{"formula": "TaRuIrCo intermetallic", "sg": "Pmmm, no. 47", "case": "P = 7.5 GPa", "xc": "MACE-MPA-0 (machine-learned potential)", "volume per atom [Å^3/atom]": 14}
{"formula": "chalcopyrite copper gallium selenide", "sg": "I-42d, no. 122", "case": "+1% biaxial strain parallel to (001)", "xc": "MACE-MPA-0+D3(BJ) (machine-learned potential)", "volume per atom [Å^3/atom]": 22, "expt.": "unstrained CuGaSe2 (I-42d): volume = 21.76 Å³/atom (293 K, diffraction)"}
{"formula": "SiGe", "sg": "P63mc", "xc": "r2SCAN meta-GGA", "volume per atom [Å^3/atom]": 21}
{"formula": "SnPbSeTe", "sg": "P4/mmm, no. 123", "xc": "DFT-LDA", "volume per atom [Å^3/atom]": 29}
{"formula": "zinc indium selenide", "sg": "Aem2, no. 39", "xc": "GGA-PBEsol", "volume per atom [Å^3/atom]": 26, "expt.": "ZnIn2Se4 (I-4): volume = 26.60 Å³/atom (diffraction)"}
{"formula": "yttrium scandium aluminum nitride (YScAlN3)", "sg": "P3m1, no. 156", "xc": "PET-OMAD-S (machine-learned potential)", "volume per atom [Å^3/atom]": 11}
{"formula": "GeSiO4", "sg": "I41md", "xc": "GGA-PBE", "volume per atom [Å^3/atom]": 9}
{"formula": "magnesium manganese sulfide (MgMn4S6)", "sg": "R-3, no. 148", "xc": "MACE-MPA-0 (machine-learned potential)", "volume per atom [Å^3/atom]": 18}
{"formula": "manganese cobalt arsenide (MnCoAs)", "sg": "Pnma, no. 62", "xc": "GGA-PBE", "volume per atom [Å^3/atom]": 13}
{"formula": "cobalt tantalate", "sg": "P4_2/mnm, no. 136", "xc": "SevenNet-0 (machine-learned potential)", "volume per atom [Å^3/atom]": 12, "expt.": "volume = 11.43 Å³/atom (diffraction)"}
{"formula": "MgSiNi3", "sg": "Pm-3m, no. 221", "xc": "SevenNet-l3i5 (machine-learned potential)", "volume per atom [Å^3/atom]": 14}
{"formula": "germanium monoselenide", "sg": "F-43m, no. 216", "xc": "rev-vdW-DF2", "volume per atom [Å^3/atom]": 31, "expt.": "GeSe (Pnma): volume = 22.57 Å³/atom (diffraction)"}
{"formula": "B6N3AsP2", "sg": "Cm, no. 8", "case": "+3% biaxial strain parallel to (001)", "xc": "GFN1-xTB (tight binding)", "volume per atom [Å^3/atom]": 10}
{"formula": "rutile (titania)", "case": "-1.5% biaxial strain parallel to (001)", "xc": "GFN1-xTB (tight binding)", "volume per atom [Å^3/atom]": 9, "expt.": "unstrained TiO2 (P42/mnm): volume = 10.40 Å³/atom (diffraction)"}
{"formula": "SnWO5", "sg": "Pm", "xc": "PET-OMAD-S (machine-learned potential)", "volume per atom [Å^3/atom]": 14}
{"formula": "Mg2Zn2SeTe3", "sg": "Pm", "xc": "MACE-MPA-0 (machine-learned potential)", "volume per atom [Å^3/atom]": 31}
{"formula": "ordered Zn0.25Cd0.75Se", "sg": "P-43m, no. 215", "xc": "GGA-PBEsol", "volume per atom [Å^3/atom]": 27}
{"formula": "sodium manganese tungsten oxide (NaMnW2O8)", "sg": "P2/c, no. 13", "xc": "PBE+U", "volume per atom [Å^3/atom]": 12}
{"formula": "hexagonal lithium peroxide", "case": "+0.5% [11-20] uniaxial strain", "xc": "GGA-PBEsol", "volume per atom [Å^3/atom]": 8, "expt.": "unstrained LiO (P63/mmc): volume = 8.37 Å³/atom (diffraction)"}
{"formula": "sodium barium silicide (Na2BaSi4)", "sg": "Ima2, no. 46", "xc": "r2SCAN+D4", "volume per atom [Å^3/atom]": 26, "expt.": "volume = 26.21 Å³/atom (296 K, diffraction)"}
{"formula": "IrCo2 intermetallic", "sg": "C2/c, no. 15", "case": "-2.25% biaxial strain parallel to (001)", "xc": "MACE-MPA-0 (machine-learned potential)", "volume per atom [Å^3/atom]": 12}
{"formula": "magnesium germanium nitride", "sg": "R3m, no. 160", "xc": "PET-OMat-S (machine-learned potential)", "volume per atom [Å^3/atom]": 12}
{"formula": "barium strontium titanium oxide (Ba2SrTi3O9)", "sg": "P4/mmm, no. 123", "xc": "PET-OMat-S (machine-learned potential)", "volume per atom [Å^3/atom]": 13}
{"formula": "lanthanum yttrium oxide", "sg": "P-3m1, no. 164", "case": "-1.5% biaxial strain parallel to (0001)", "xc": "GGA-PBEsol", "volume per atom [Å^3/atom]": 14}